Simulation summary

Q: What does r2SCAN give for KBaHgBi (space group F$\bar{4}$3m, no. 216)?
A: The hole mass (harmonic mean over directions) is 0.413 m_e.

Task: estimate the PBEsol+DMFT result for TaRhCo4 (space group F-43m).
Answer: largest lasting moment of a d shell in the paramagnet 0.597 μB, largest instantaneous moment of a d shell 1.548 μB and mass enhancement of the quasiparticles 1.833

Q: What does r2SCAN give for Fr$_2$GeCl$_4$ (space group I4/mmm, no. 139)?
A: The mean electron mass is 0.28 electron masses.

Q: What does HSE06 give for Mo$_3$AlGa$_2$Sb$_3$ (space group Fmm2, no. 42) (-0.8% isotropic strain within the (100) plane)?
A: The calculated band gap is 0.0 eV.

Q: What does r²SCAN+D3(BJ) give for zinc metatitanate (ZnTiO$_3$) (space group Cmc2$_1$, no. 36) (remark: without LO-TO splitting)?
A: The top optical phonon is 781 cm⁻¹.

Task: estimate the rVV10 result for YAt$_3$ (space group Cmcm, no. 63) (remark: without LO-TO splitting).
Answer: top optical phonon 158 cm⁻¹

Task: estimate the PET-OMAD-S+D3(BJ) (machine-learned potential) result for AlPS$_2$Se$_2$ (space group C2, no. 5) (remark: doubtful: it relaxed to a cell whose proportions differ from the given one's by over 8%).
Answer: volume 22 Å³ per atom

Q: What does SevenNet-0 (machine-learned potential) give for AuRhIn2 (space group P4/mmm)?
A: The shear modulus (Hill average) is 10.95 GPa, the Young's modulus (Hill average) is 31.82 GPa, the elastic constant C11 is 135.7 GPa, the elastic constant C12 is 99.10 GPa, the elastic constant C13 is 108.3 GPa and the elastic constant C33 is 121.9 GPa.

Task: estimate the r²SCAN+SOC result for TiTaNbIr (space group F-43m) (-1% biaxial strain in the (001) plane).
Answer: volume 16 Å³ per atom

Q: What does PBEsol+SOC give for V$_4$MoAl (space group P4/mmm, no. 123)?
A: The density of states within about 0.2 eV of the Fermi level is 0.821 states/eV per atom.

Q: What does SevenNet-l3i5 (machine-learned potential) give for Y3Ru2In (space group P4/mmm) (+2% biaxial strain in the (110) plane)?
A: The lowest optical phonon at the zone centre (negative if imaginary) is 42.59 cm⁻¹.

Task: estimate the PBEsol result for InAlPSb (space group R3m, no. 160) (+1.2% [1$\bar{1}$00] uniaxial strain) (remark: doubtful: differences from other cells or methods may come from unequal k-meshes, smearings or other settings).
Answer: lowest optical phonon at the zone centre (negative if imaginary) 30.14 cm⁻¹

Q: What does HSE06 give for SrSe (space group R3m)?
A: The calculated smallest direct gap is 3.489 eV.
In experiments on SrSe (Fm-3m), the smallest direct gap is 4.47 eV (single crystal, optical spectra).

Task: estimate the PBEsol result for A-type Y2O3 (space group P-3m1).
Answer: highest zone-centre vibration of the computed cell 502.6 cm⁻¹

Q: What does PBEsol give for NaGeN (space group P6$_3$mc, no. 186)?
A: The energy of formation is -0.2 eV per atom.

Task: estimate the rigid-ion Morse (force field) result for Mg$_3$ZnO$_4$ (space group P3m1, no. 156) (+1% [0001] uniaxial strain).
Answer: volume 12 Å³ per atom